Simulation summary

crystal, space group, case, theory, remark, result, experiment
TaPtCoAl, "P4mm, #99", -, DFT (PBEsol), -, resistivity at 300 K 15.6 μΩ cm, -
Y2CuAl3, Cm, -, HSE06 hybrid DFT, -, theoretical band gap 0.00 eV, -
Mo2TiTe6, "R-3, #148", -, DFT-LDA, -, density of states within about 0.2 eV of the Fermi level 0.536 states/eV per atom, -
CsAg2I3, "Immm, #71", -, r2SCAN+D3(BJ)-ATM+SOC, -, hole mass (harmonic mean over directions) 0.635 m_e, -
Al3B2As4Sb, "R3m, #160", -, MACE-MPA-0 (machine-learned potential), -, lowest optical phonon at the zone centre (negative if imaginary) 43.79 cm⁻¹, -
BaSrMg2, "P4/mmm, #123", -, PET-OMAD-S (machine-learned potential), -, bulk modulus 18 GPa, -
Cu2CdTiS4, "I-42m, #121", -, N12, -, mean electron effective mass 0.89 electron masses, -
HF, Cmc21, at 1 GPa, PET-OMAD-S+D3(BJ) (machine-learned potential), doubtful: it relaxed to a cell whose proportions differ from the given one's by over 8%; without LO-TO splitting, highest zone-center phonon frequency 2570 cm⁻¹, -
MgHgPb2P4, "I-4, #82", -, PET-MAD-S 1.6 (machine-learned potential), -, volume 26.8 Å³ per atom, -
In4AlN2P3, "R3m, #160", -, DFT (PBEsol), without LO-TO splitting, highest zone-center phonon frequency 679 cm⁻¹, -
BaVF6, "R-3m, #166", -, AM05, without LO-TO splitting, highest zone-center phonon frequency 608 cm⁻¹, -
Os2AlInO8, "P-1, #2", -, rev-vdW-DF2, -, net magnetic moment 0.09 μB per atom, -
Ti5WIn2, "I4/mmm, #139", -, r2SCAN+SOC, -, volume 17.7 Å³ per atom, -
Ba2Cu3AgO4, "C2/m, #12", -, r2SCAN meta-GGA, -, volume 17.0 Å³ per atom, -
AuIrS2, "R-3m, #166", -2% uniaxial strain parallel to [0001], r2SCAN-L, -, volume 19.5 Å³ per atom, -
In3AlP2As2, "P3m1, #156", -4.5% uniaxial strain parallel to [1-100], AM05, doubtful: the gap is so narrow that the bands may be crossed or inverted, theoretical band gap 0.12 eV, -
CsRbMg3SiAs4, "P2, #3", sheared by +4.5% between the [010] and [100] axes, DFT-LDA, -, theoretical band gap 1.01 eV, -
Sc2TiN2, "Immm, #71", -, PET-OMat-S (machine-learned potential), -, lowest optical phonon at the zone centre (negative if imaginary) 203.3 cm⁻¹, -
tetragonal YNbO4, "I4_1/a, #88", -0.75% uniaxial strain parallel to [001], DFT (PBEsol), -, volume 12.1 Å³ per atom, unstrained YNbO4 (C2/c): volume 12.36 Å³/atom (diffraction)
In2Sb2S3Se3, "R3m, #160", fixed Bi2Sb2S3Se3 cell, r2SCAN+D3(BJ), -, mean distance to the nearest neighbour 2.708 Å; mean distance from the In site to its 6 nearest neighbours 2.782 Å, -
SrGaSi, "P-6m2, #187", -, HISS+SOC, -, density of states within about 0.2 eV of the Fermi level 0.279 states/eV per atom; mean Fermi velocity 7.767 10⁵ m/s, -
LaYSbC2, "I4mm, #107", -, r2SCAN meta-GGA, -, "Drude plasma energy (mean over directions) 4.870 eV; Drude plasma energy (in the basal plane) 5.900 eV; Drude plasma energy (along c) 1.243 eV; resistivity times mean free path, ρλ (mean over directions) 15.85 10⁻¹⁶ Ω m²; resistivity times mean free path, ρλ (in the basal plane) 10.83 10⁻¹⁶ Ω m²; resistivity times mean free path, ρλ (along c) 217.2 10⁻¹⁶ Ω m²", -
Ga2Al2NP3, "C2, #5", -, PET-OMAD-S (machine-learned potential), -, volume 17.4 Å³ per atom, -
NiSn2, "R-3m, #166", fixed AuSn2 cell, MS2, -, density of states within about 0.2 eV of the Fermi level 0.540 states/eV per atom, -
CoTeI, "Pmmn, #59", +1.6% uniaxial strain parallel to [100], r2SCAN+rVV10, -, volume 26.4 Å³ per atom, -
LiRbK2OI2, I4mm, -, rSCAN, -, formation energy -1.54 eV per atom, -
Cd5S3Se2, "R3m, #160", -, DFT (PBEsol), -, formation energy -0.61 eV per atom, -
BeMgZn2S4, "P-42m, #111", (100)-plane biaxial strain: -1%, r2SCAN meta-GGA, -, lowest optical phonon at the zone centre (negative if imaginary) 94.35 cm⁻¹; mean electronic relative permittivity 4.891; long-wavelength refractive index (mean over directions) 2.212, -
BaHBrCl, "Pm, #6", external pressure of 2 GPa, HSE06 hybrid DFT, -, theoretical smallest direct gap 6.408 eV, -
TaNbNi2Ga2, P-4m2, -, HSE06 hybrid DFT, -, density 9.539 g/cm³; mean distance to the nearest neighbour 2.466 Å; mean distance from Ta to its 4 nearest neighbours 2.466 Å; mean distance from Nb to its 4 nearest neighbours 2.467 Å, -
SrIr2As2, "I4/mmm, #139", -, vdW-DF3-opt2, without LO-TO splitting, highest zone-center phonon frequency 258 cm⁻¹, -
NiCoO2, "R-3m, #166", -, MS-PBEl, -, volume 9.6 Å³ per atom, -